Simulation summary

Within PBE, zinc-blende cadmium sulfide in F-43m is found to have an isotropic Poisson ratio (VRH) of 0.353, a longitudinal sound velocity vl (polycrystalline) of 4.103 km s⁻¹, a polycrystalline shear wave velocity of 1.956 km s⁻¹ and a Debye temperature ΘD from the average sound velocity of 221.5 K. Experiment gives CdS (P63mc) a Poisson's ratio of 0.364 (isotropic average of measured elastic constants). Experiment gives CdS (hexagonal, point group 6mm, P63mc) a longitudinal speed of sound of 4500 m/s, or 4.5 km/s (single crystal, extensional mode) and a transverse speed of sound of 1800 m/s, or 1.8 km/s (single crystal, shear mode). Experiment gives CdS (wurtzite, P63mc) a Debye temperature of 219 K (0 K).
cubic Laves phase yttrium dialuminide was studied in PBE, where its isotropic Poisson ratio (VRH) equals 0.201, its longitudinal sound velocity vl (polycrystalline) equals 6.408 km s⁻¹, its polycrystalline shear wave velocity equals 3.921 km s⁻¹ and its Debye temperature ΘD from the average sound velocity equals 472.1 K. Experimentally, it has a Debye temperature of 473 K (MgCu2 type, calorimetric, specific heat).
SrSe (strontium selenide) in Fm-3m (keeping the SrTe lattice) was studied in r²SCAN, where its isotropic Poisson ratio (VRH) equals 0.116, its longitudinal sound velocity vl (polycrystalline) equals 3.297 km s⁻¹, its polycrystalline shear wave velocity equals 2.173 km s⁻¹ and its Debye temperature ΘD from the average sound velocity equals 211.0 K.
Within PBEsol, the Ag-Au compound AgAu3 in Pm-3m (keeping the CuAu3 lattice) is found to have an isotropic Poisson ratio (VRH) of 0.410, a longitudinal sound velocity vl (polycrystalline) of 4.032 km s⁻¹, a polycrystalline shear wave velocity of 1.578 km s⁻¹ and a Debye temperature ΘD from the average sound velocity of 212.7 K.
Within PBE, niningerite (magnesium sulfide) is found to have an isotropic Poisson ratio (VRH) of 0.217, a longitudinal sound velocity vl (polycrystalline) of 7.414 km s⁻¹, a polycrystalline shear wave velocity of 4.459 km s⁻¹ and a Debye temperature ΘD from the average sound velocity of 562.0 K.
Within PBEsol+D3, B3 magnesium oxide (keeping the ZnO lattice) is found to have an isotropic Poisson ratio (VRH) of 0.368, a longitudinal sound velocity vl (polycrystalline) of 7.883 km s⁻¹, a polycrystalline shear wave velocity of 3.601 km s⁻¹ and a Debye temperature ΘD from the average sound velocity of 532.4 K. In the lab, unstrained MgO (Fm-3m) shows a longitudinal speed of sound of 9.661 km/s and a Debye temperature of 946 K (calorimetric, low-temperature limit). In the lab, unstrained MgO (rock salt, Fm-3m) shows a Poisson's ratio of 0.182 (298 K, Hill average of single-crystal elastic constants, ultrasonic pulse) and a transverse speed of sound of 6.05 km/s (polycrystal).
Within PBEsol, cubic strontium titanate (keeping the CaTiO3 lattice) is found to have an isotropic Poisson ratio (VRH) of 0.252, a longitudinal sound velocity vl (polycrystalline) of 8.581 km s⁻¹, a polycrystalline shear wave velocity of 4.942 km s⁻¹ and a Debye temperature ΘD from the average sound velocity of 726.8 K. In the lab, SrTiO3 (Pm-3m) shows a Debye temperature of 433 K (oxygen-deficient, n-type). In the lab, unstrained SrTiO3 (Pm-3m) shows a Poisson's ratio of 0.23. In the lab, unstrained SrTiO3 (perovskite structure, Pm-3m) shows a longitudinal speed of sound of 8.03 km/s (polycrystal). In the lab, unstrained SrTiO3 (perovskite, Pm-3m) shows a transverse speed of sound of 4.778 km/s (298 K, Hill average of single-crystal elastic constants, ultrasonic pulse).
Within r²SCAN, pyrite-type ruthenium ditelluride is found to have an isotropic Poisson ratio (VRH) of 0.212, a longitudinal sound velocity vl (polycrystalline) of 5.137 km s⁻¹, a polycrystalline shear wave velocity of 3.105 km s⁻¹ and a Debye temperature ΘD from the average sound velocity of 363.1 K.
Within PBEsol, AuCu3-type Tl3Y in Pm-3m is found to have an isotropic Poisson ratio (VRH) of 0.347, a longitudinal sound velocity vl (polycrystalline) of 2.683 km s⁻¹, a polycrystalline shear wave velocity of 1.298 km s⁻¹ and a Debye temperature ΘD from the average sound velocity of 147.1 K.
La3InB (lanthanum indium boride) in Pm-3m (keeping the La3InC lattice) was studied in PBEsol, where its isotropic Poisson ratio (VRH) equals 0.286, its longitudinal sound velocity vl (polycrystalline) equals 3.890 km s⁻¹, its polycrystalline shear wave velocity equals 2.131 km s⁻¹ and its Debye temperature ΘD from the average sound velocity equals 233.1 K.
Within GFN1-xTB (tight binding), beta-silicon carbide is found to have an isotropic Poisson ratio (VRH) of 0.226, a Vickers hardness (empirical model) of 20.74 GPa, a longitudinal sound velocity vl (polycrystalline) of 11.46 km s⁻¹, a polycrystalline shear wave velocity of 6.819 km s⁻¹ and a Debye temperature ΘD from the average sound velocity of 1002 K. In the lab, it shows a Poisson's ratio of 0.14 (3C (β)), a microindentation hardness of 25.5 GPa (β), a longitudinal speed of sound of 11.2 km/s (cubic) and a Debye temperature of 1200 K (3C). In the lab, SiC (phase not stated) shows a transverse speed of sound of 7.3 km/s.
Within WC, rock-salt BaO in Fm-3m is found to have an isotropic Poisson ratio (VRH) of 0.280, a longitudinal sound velocity vl (polycrystalline) of 4.659 km s⁻¹, a polycrystalline shear wave velocity of 2.574 km s⁻¹ and a Debye temperature ΘD from the average sound velocity of 309.6 K. As measured, it has a Poisson's ratio of 0.256 (rock salt, single crystal, 298 K, Hill average from single-crystal constants, ultrasonic pulse), a longitudinal speed of sound of 4.523 km/s (rock salt, 298 K, adiabatic, Hill average of single-crystal constants, ultrasonic pulse), a transverse speed of sound of 2.436 km/s (rock salt, single crystal, 298 K, Hill average from single-crystal constants, ultrasonic pulse) and a Debye temperature of 370 K (rock salt, calorimetric, from very high temperature heat capacity).